Calculated properties

ReNCl4 [I4] by r2SCAN+rVV10 -> ΔEf -0.65 eV atom⁻¹
bismuth zinc titanate [R3, rhombohedral] by r²SCAN -> calculated E_gap 3.13 eV
Ca2ThS3 (calcium thorium sulfide) [P-3m1, trigonal] by r²SCAN -> photon-energy span of the optically clear window above the lowest-lying plasmon mode 0.00 eV, photon-energy span of the hyperbolic band 0.24 eV, CIE 1976 a,b chroma 42, L* colour parameter 56, a* (CIE 1976 L*a*b*) 25, yellowness (b*) 33
Hg3Tl intermetallic [Pm-3m, cubic] by r²SCAN -> volume per atom 27.3 A^3/atom [measured: volume = 24.72 Å³/atom (diffraction)]
KNa2Ni2N2 (potassium sodium nickel nitride) [Immm, orthorhombic] by r2SCAN+rVV10, from the optical spectrum -> Drude plasma energy ħω_p 4.50 eV
MoRe intermetallic [Pm-3m, cubic] by r²SCAN -> magnetic moment 0.00 Bohr magnetons per atom
KMg2Cd2As3 (potassium magnesium cadmium arsenide) [P-4m2, tetragonal] by GGA-PBEsol -> theoretical density 4.44 g/cm3
ThAlSi2 (thorium aluminum silicide) [P-3m1, trigonal] by r²SCAN -> theoretical density 6.27 g/cm3, decomposition energy ΔEd (compound minus competing phases) -4 meV/atom, atomisation energy per atom 5.19 eV atom⁻¹, electronic DOS g(EF) 0.42 per eV per atom
CaF2-type Ga2Pt by anisotropic Eliashberg theory in r2SCAN -> anisotropic Eliashberg Tc (r2SCAN) 2.3 K [measured: superconducting temperature = 1.8 K (CaF2 type)]
Sr3SnS4 (strontium tin sulfide) [R3m, rhombohedral] by DD-RSH-CAM with spin-orbit coupling -> offset of the lowest direct gap above the band gap calculated with DD-RSH-CAM 0.02 eV
La2SeF4 [R-3m] by DD-r2SCANH with spin-orbit coupling -> calculated E_gap 5.11 eV
neodymium tantalate [P21, monoclinic] by GGA-PBEsol -> ΔEf -3.24 eV atom⁻¹
ReGa4 intermetallic [Im-3m, cubic] by r²SCAN -> magnetic moment 0.00 Bohr magnetons per atom
NbTiSbO6 [P-1, triclinic] by r2SCAN with independent particles and HSE06's gap, where absorption reaches 1 per μm -> optical absorption edge taken at α = 1 μm⁻¹ 3.47 eV
KF [Fm-3m] by r²SCAN -> lowest optical phonon frequency 193 1/cm, negative-permittivity bandwidth in the 30–330 cm⁻¹ range 131 1/cm
NaZnGaN2 (sodium zinc gallium nitride) [P3m1, trigonal] by r²SCAN -> volume per atom 12.3 A^3/atom
titanium monotelluride [P4/nmm, tetragonal] by GGA-PBEsol -> ΔEf -0.73 eV atom⁻¹
Ti2BC [R-3m] by GGA-PBEsol -> PBEsol (∂P/∂T)_V at 300 K 2.94 MPa/K
Er2AlSi2 (erbium aluminum silicide) [Immm, orthorhombic] by PBEsol, at 300 K with vibrations -> finite-temperature volume V at 300 K (DFT-PBEsol, vibrations included) 19.47 A^3/atom [measured: volume = 19.56 Å³/atom (diffraction)]
ordered GaSe0.25S0.75 [P3m1, trigonal] by an independent-particle absorption spectrum (r2SCAN+rVV10, shifted to HSE06's gap) -> birefringence at a wavelength of 589 nm 0.046, index of refraction n for 589 nm light 2.70, calculated energy of the absorption threshold above the fundamental gap 0.25 eV
Nb2BS [P63/mmc] by r²SCAN -> r2SCAN resistivity of a square wire of width 8 nm at 300 K 30.7 micro-ohm cm
Pd2CuZn intermetallic [Fm-3m, cubic] by phonons alone in PBEsol, at 300 K, with spin-orbit coupling -> ρph(300 K) with SOC 2.67 micro-ohm cm, electronic mean free path ℓ at T = 300 K with spin–orbit interaction 59.8 nm
InMgPO4 [R-3, rhombohedral] by the Bethe-Salpeter equation (on r2SCAN's bands) -> S1 exciton binding energy (BSE) 0.758 eV, energy spacing from the lowest singlet exciton (S1) to the first nondark one 187 meV, energy of the lowest singlet exciton relative to the lowest triplet 600.3 meV
In2BF5 [C2/m, monoclinic] by r²SCAN -> ΔEf -2.50 eV atom⁻¹
Mg2B2O [R-3m, rhombohedral] by r²SCAN -> volume per atom 9.6 A^3/atom
AlZnSbSe [R3m, rhombohedral] by a calculation of effective masses (r2SCAN on HSE06's structure, without spin-orbit coupling) -> effective hole mass mh* along the direction of smallest mass 0.29 m₀, mh* along the heaviest direction 2.14 m₀, vertical energy spacing from the valence band edge to the next band below 0.00 eV, smallest vertical gap to the next band up among states near the conduction band edge 2.14 eV, smallest energy separation to the next band among states near the valence band maximum 0.00 eV, mean m* of the heavier charge carrier (r²SCAN) 0.41 m₀
YBr3Cl2O4 [C2/m, monoclinic] by HSE06 -> calculated smallest valence-to-conduction band separation at the same k-point 2.81 eV
ThZrSb (thorium zirconium antimonide) [I4/mmm, tetragonal] by r2SCAN+rVV10 -> ΔEf -0.80 eV atom⁻¹
strontium oxide [P63/mmc, hexagonal] by HSE06 -> calculated smallest valence-to-conduction band separation at the same k-point 4.95 eV [measured: SrO (NaCl type, Fm-3m): smallest direct gap = 5.79 eV (single crystal, 2 K, direct gap at X point)]
SmMn3Sb3 [Cmcm] by r²SCAN (remark: 4f moments left out) -> magnetic moment 0.00 Bohr magnetons per atom
Pd2InSb (palladium indium antimonide) [Fm-3m, cubic] by HSE06 -> volume per atom 18.4 A^3/atom
MgCuAl intermetallic [Cmcm, orthorhombic] by r²SCAN -> ΔEf -0.21 eV atom⁻¹